DFT results

compound  symmetry  system  method  remark  result  measured
CuPbAsS3  Pmn21  neutral H interstitial, 24-atom cell  r²SCAN+rVV10  -  total spin moment per cell 1 μB; maximum local spin moment 0.308 μB  -
Ca3Hf2TaN6  C2/m  (100) surface, 20.8 Å film  SOGGA  doubtful: it includes the strain energy of another functional's geometry  surface energy 1.22 J/m^2  -
TiCo7Al8  I4/mmm  close pair  r2SCAN  -  minimum Ti–Ti separation 2.749 angstrom  -
Ti<sub>3</sub>Fe<sub>3</sub>AsP<sub>2</sub>  P-62m, #189  -  HSE06  doubtful: it includes the strain energy of another functional's geometry  formation energy -0.56 eV per atom  -
Mg<sub>5</sub>Zn<sub>3</sub>O<sub>8</sub>  P2/m, #10  Mg-site Ag (AgMg) (site 3 of 3), substitution level 1/10  PBEsol  -  energy of substitution 6.41 eV  -
MgBe<sub>2</sub>P<sub>2</sub>(11-20) slab  P-3m1, #164  10.9 Å thick  PBEsol  -  electron affinity 3.80 eV  -
HgGeSb<sub>2</sub>(1 1 0) slab  I-42d, #122  11.2 Å thick  r²SCAN+SOC  doubtful: it includes the strain energy of another functional's geometry  surface energy 0.43 J/m^2  -
Cs<sub>2</sub>GeP<sub>2</sub>  Ibam, #72  neutral interstitial O atom (O<sub>i</sub>), simulation box of 30 atoms  r2SCAN  -  maximum displacement of a host atom from its unrelaxed position 0.420 angstrom  -
La<sub>2</sub>CrO<sub>6</sub>  C2/c, #15  -  SCAN+rVV10  -  computed largest E<sub>g</sub> near the Fermi energy 2.456 eV; computed E<sub>LUMO</sub> − E<sub>HOMO</sub> 2.456 eV  band gap 2.39 eV (powder, diffuse reflectance absorption edge)
Mg2CdZnSe4  I-42m  As substituting for Se, 1 in 16  DD-r²SCANH  -  computed E<sub>LUMO</sub> − E<sub>HOMO</sub> 0.000 eV  -
Ni2Si  -  (100) film, about 8 Å thick, with Co for the outermost Ni  PBEsol  -  DOS near E<sub>F</sub> (about ±0.2 eV) 0.555 states/eV per atom; DOS spin polarization near E<sub>F</sub> -30.37 %; maximum local spin moment 0.719 μB  -
CuAgSi<sub>4</sub>P<sub>6</sub>  Cm, #8  -  PBEsol  -  Voigt–Reuss–Hill shear modulus 48.09 GPa; Young's modulus (Voigt–Reuss–Hill average) 124.3 GPa; maximum zone-centre vibrational frequency of the computational cell 520.8 cm⁻¹; mixing enthalpy with respect to Imm2 CuSi<sub>2</sub>P<sub>3</sub> and Imm2 AgSi<sub>2</sub>P<sub>3</sub> 7.262 meV/atom; Voigt-Reuss-Hill Poisson ratio ν<sub>VRH</sub> 0.292; longitudinal sound speed in the polycrystalline material 6.809 km/s  -
In<sub>2</sub>AlNAs<sub>2</sub>  I-4m2, #119  -  r²SCAN+D3(BJ)  -  atomic volume 21.5 Å^3/atom  -
Zr<sub>3</sub>TiAs<sub>4</sub>  P3m1, #156  neutral As vacancy defect (VAs) (site 2 of 4), simulation box of 32 atoms  HSE06  -  DOS near E<sub>F</sub> (about ±0.4 eV) 0.369 states/eV per atom  -
MgBeSnPbAs<sub>4</sub>  I-4, #82  -  HSE06  -  computed electronic band gap 0.91 eV  -
Rb<sub>2</sub>TlInO<sub>4</sub>  P2/m, #10  neutral In vacancy defect (VIn), relative to the pure elements, supercell of 32 atoms  PET-OMat-S+D3(BJ) (machine-learned potential)  -  E<sub>form</sub> 8.33 eV  -
MgYPdAg  F-43m  (110) surface, 21.6 Å film  rVV10  -  DOS near E<sub>F</sub> (about ±0.2 eV) 0.657 states/eV per atom  -
NbVMo<sub>2</sub>B<sub>4</sub>  Amm2, #38  B-site C (C<sub>B</sub>) (site 1 of 3), substitution level 1/12  HSE06  -  energy of substitution 2.13 eV  -
Hg<sub>2</sub>ZnSeTe<sub>2</sub>(0 1 0) slab  Cm, #8  8.8 Å thick  HSE06  -  valence band maximum below the vacuum level 5.67 eV  -
Ca<sub>2</sub>Nb<sub>2</sub>O<sub>7</sub>  Fd-3m, #227  O-site Si (SiO) (next to 4 Ca), substitution level 1/28  r2SCAN  -  lattice parameter along the a axis 10.58 angstrom; average bond length at the dopant site (4 nearest neighbors) 2.652 angstrom; volume change per atom 3.892 %  -
Rb2Al2As2O  P-1  -  HSE06  -  lattice parameter along the a axis 11.72 angstrom; unit-cell parameter b 4.043 angstrom; c 8.290 angstrom; volumetric mass density 3.801 g/cm^3; mean NN distance 2.395 angstrom; mean separation ⟨d⟩ between rubidium and its 12 closest neighbors 3.548 angstrom  -
La<sub>6</sub>RhP<sub>2</sub>S<sub>3</sub>  C2/m, #12  neutral S vacancy defect (VS) (site 2 of 2), simulation box of 36 atoms  HISS  -  DOS near E<sub>F</sub> (about ±0.4 eV) 0.438 states/eV per atom  -
MoNi<sub>2</sub>(10-10) slab  P6/mmm, #191  10.5 Å thick  r²SCAN+rVV10  -  workfunction 4.94 eV  -
Pt<sub>2</sub>Pd<sub>8</sub>Bi(1 0 0) slab  C2/m, #12  20.7 Å thick  r2SCAN  -  DOS near E<sub>F</sub> (about ±0.2 eV) 1.161 states/eV per atom  -
HgZn<sub>2</sub>S<sub>3</sub>(0 1 0) slab  Cmc2<sub>1</sub>, #36  10.2 Å thick  HSE06  -  computed electronic band gap 2.04 eV  -
Sr2In3  Fdd2  (100) surface, 5.6 Å film  PBEsol  -  workfunction 3.02 eV  -
Au  Fm-3m  Si substituting for Au, 1 in 27  OFR2  -  DOS near E<sub>F</sub> (about ±0.4 eV) 0.321 states/eV per atom  -
TaVPt6  P4/mmm  -  r2SCAN  -  maximum local spin moment 2.074 μB  -
Pb3SnS2Se2  P4/mmm  (110) surface, 14.9 Å film  PET-OMat-S (machine-learned potential)  -  surface energy 0.17 J/m^2  -
WO3  Pm-3m  Cu substituting for W, 25% Cu  LDA  doubtful: a missing or small moment may come from starting with too little spin, or none  computed E<sub>LUMO</sub> − E<sub>HOMO</sub> 0.000 eV  -
RbCl3  P-1  (100) surface, 22.0 Å film  HSE06  -  computed lowest direct bandgap 3.832 eV  -
Ca<sub>12</sub>SnSi<sub>3</sub>O<sub>4</sub>  Im-3m, #229  -  PBEsol  -  power reflection coefficient at 589 nm 40.62 %; refractive index at a wavelength of 589 nm 3.759; extinction coefficient at 589 nm 1.636; refractive index at a wavelength of 193 nm 1.120; extinction coefficient at 193 nm 1.551  -